Formula; Space group; System; experiment; Theory; Remark; Result
BaSrTi2O6; Fm-3m, cubic; r2SCAN-optimized structure; BaSrTi2O6 (alloy, Pm-3m): smallest direct gap 3.96 eV (film, optical transmittance); mBJ; -; theoretical smallest direct band-gap energy Eg,dir 2.60 eV
Re2P; Pnma; -; -; RPBE; -; "G_iso 180 GPa; orientation-averaged Young's modulus 447 GPa; isotropic Poisson's ratio 0.242; elastic constant C11 614 GPa; elastic constant C12 195 GPa; elastic constant C13 181 GPa"
chalcopyrite CuGaS2; I-42d, tetragonal; -; -; PBE0; the highest of several in any direction; LO phonon frequency at Γ 399 cm^-1
Ti2AlC MAX phase; P63/mmc, hexagonal; -; bulk modulus 139.6 GPa (300 K, resonant ultrasound spectroscopy); revPBE+D3; -; compression modulus 155 GPa
spinel ZnCr2S4; Fd-3m; -; -; vdW-DF2; -; "G_iso 39.2 GPa; orientation-averaged Young's modulus 100 GPa; isotropic Poisson's ratio 0.278; elastic constant C11 116 GPa; elastic constant C12 54.9 GPa; elastic constant C13 54.9 GPa"
scheelite CaWO4; -; -; -; HSE06+D3; the highest polar mode's; zone-center transverse-optic mode frequency ωTO 812 cm^-1
Rb2TeI6; Fm-3m, cubic; lattice parameters and atomic positions from r2SCAN+rVV10; -; r2SCAN0; -; theoretical smallest direct band-gap energy Eg,dir 2.79 eV
RbClO3; R3m; -; -; revTPSS; without LO-TO splitting; highest-frequency Γ mode without LO–TO splitting 908 cm^-1
Ba4Ru3O10; Cmce, orthorhombic; -; a = 5.782, b = 13.279, c = 13.088 Å (300 K, neutron powder diffraction, on the paper's own axes); vdW-DF2; -; "a-axis length 5.943 Å; lattice constant b 13.584 Å; c 13.496 Å"
gupeiite (Fe3Si); -; -; net moment 1.2 μB/atom (roughly); revTPSS; -; net spin moment 1.23 Bohr magnetons per atom
B2 ScIr; Pm-3m; -; formation enthalpy -179.4 kJ/mol (powder, direct synthesis calorimetry); PBE; -; formation enthalpy -1.03 eV/atom
C14 LaOs2; -; -; -; SCAN; -; spin magnetic moment μS on the osmium atom 0.00 Bohr magnetons
LuCd4O(BO3)3; Cm, monoclinic; -; -; HSE06; -; theoretical energy band gap 3.70 eV
zinc blende GaSb; -; -; bulk modulus 56.1 GPa (4-coordinated); HSE06; -; compression modulus 53 GPa
dioptase (CuSiO3·H2O); -; -; -; PBE; in its own antiferromagnetic order; net spin moment 0.00 Bohr magnetons per atom
KFeO2; Pbca, orthorhombic; -; ordered moment 3.91 μB (for Fe); optB86b-vdW; -; spin magnetic moment μS on the iron atom 3.17 Bohr magnetons
cubic Y2O3; Ia-3, cubic; -; formation enthalpy -1905 kJ/mol (C-type); PBEsol; -; formation enthalpy -3.67 eV/atom
beta-RuP4; P-1, triclinic; -; a = 4.713 Å (diffraction, on the paper's own axes); BEEF-vdW; -; "a-axis length 4.755 Å; lattice constant b 7.211 Å; c 7.593 Å; interaxial angle alpha 111.11 °; angle between the a and c axes 90.36 °; interaxial angle gamma 100.46 °"
Cs2CdSn3Se8; P212121, orthorhombic; lattice parameters and atomic positions from r2SCAN+rVV10; band gap 2.16 eV (orthorhombic); G0W0@r2SCAN; -; theoretical energy band gap 2.46 eV
rock salt NaBr; -; -; a = 5.96 Å (cubic, single crystal); rev-vdW-DF2; -; a-axis length 5.952 Å
fluorite EuF2; -; -; -; r²SCAN; -; E_coh 5.39 eV/atom
NaInO2; R-3m; -; -; r²SCAN; -; E_coh 4.16 eV/atom
hcp Zn; P63/mmc, hexagonal; -; C33 63.5 GPa (hexagonal, single crystal, 298 K), C44 40 GPa (single crystal), C66 67 GPa (single crystal, 298 K); HSE06; -; "elastic constant C33 61.4 GPa; elastic constant C44 39.2 GPa; elastic constant C66 76.3 GPa"
Cr3Ir; Pm-3n, cubic; -; -; BEEF-vdW; in its own antiferromagnetic order; net spin moment 0.00 Bohr magnetons per atom
Ba3Bi2TeO9; P-3c1, trigonal; -; -; optB88-vdW; -; theoretical smallest direct band-gap energy Eg,dir 2.17 eV
MnPSe3; R-3, rhombohedral; lattice parameters and atomic positions from r2SCAN+rVV10; optical gap 2.5 eV; TASK; -; theoretical smallest direct band-gap energy Eg,dir 2.24 eV
TaCl3; C2/m, monoclinic; -; -; r2SCAN0; -; "a-axis length 6.193 Å; lattice constant b 9.841 Å; c 6.646 Å; angle between the a and c axes 105.65 °"
cubic Mg2Ge; -; -; static permittivity 21.7; HSE06; -; low-frequency dielectric constant 20.8
Tl4Ta2S11; P-1, triclinic; lattice parameters and atomic positions from r2SCAN+rVV10; -; PBEsol-1/2; -; theoretical energy band gap 1.57 eV
NbSe3; P21/m, monoclinic; -; -; vdW-DF-cx, Reuss's bound, as under hydrostatic pressure; -; compression modulus 44 GPa
Ba2InSbSe5; Cmc21, orthorhombic; -; a = 4.305, b = 18.968, c = 13.034 Å (153 K, diffraction, on the paper's own axes); PBEsol; -; "a-axis length 4.276 Å; lattice constant b 18.880 Å; c 12.995 Å"
Heusler Ni2VSn; Fm-3m; -; -; HSE06; -; spin magnetic moment μS on the vanadium atom 2.06 Bohr magnetons